Simulation summary

rVV10 predicts that Ti3VS6Se2 in P3m1, trigonal (on the lattice of W3VS6Se2) has a calculated band gap of 0.00 eV.
DFT (r2SCAN) gives TiNbSi4 in C2/m, monoclinic (-1.5% biaxial strain in the (001) plane) a density of states within about 0.4 eV of the Fermi level of 0.376 states/eV per atom, an energy relative to the unstrained cell of 5.414 meV/atom and a mean in-plane stress, positive in tension of -3.919 GPa.
r²SCAN+rVV10 gives TiRu4In in F-43m, cubic a calculated band gap of 0.00 eV.
DFT-PBEsol gives α-gallium oxide (+4.5% shear strain between [11-20] and [1-100]) an onset of strong absorption (10 per μm) of 4.151 eV, a reflectance at 589 nm of 13.53 %, a refractive index at 589 nm of 2.164, an extinction coefficient at 589 nm of 0.000, a refractive index at 193 nm of 2.653 and an extinction coefficient at 193 nm of 0.487. Measurements on Ga2O3 (R-3c) find a refractive index of 2.01 (film, 269 nm, at 633 nm, spectroscopic ellipsometry).
AM05 predicts that MgCrRh2 in P4/mmm, tetragonal has an energy of formation of -0.18 eV/atom.
hybrid DFT (HSE06) gives Sc3Ga2Al3P8 in Cmm2, orthorhombic (+0.8% biaxial strain in the (001) plane) a calculated smallest direct gap of 1.758 eV.
rVV10 gives C5H10N2O2 in C2/c, monoclinic a volume of 7.3 Å³/atom.
DFT (r2SCAN) gives Ag5Sn2 in P4/mmm, tetragonal (remark: doubtful: it relaxed to a cell whose proportions differ from the given one's by over 8%) a lowest optical phonon at the zone centre (negative if imaginary) of 27.73 cm⁻¹.
DFT-PBEsol predicts that CrGeAl2 in I4/mmm, tetragonal (at 20 GPa) has a calculated band gap of 0.00 eV.
PET-OMAD-S (machine-learned potential) predicts that Ga2Al4N3As3 in P3m1 has a volume of 16.1 Å³/atom.
hybrid DFT (HSE06) predicts that V5Se4 in I4/m, tetragonal has a calculated band gap of 0.00 eV.
MS-PBEl predicts that PdPt4 in C2/m, monoclinic (+1% uniaxial strain along [010]) has a density of states within about 0.2 eV of the Fermi level of 1.814 states/eV per atom.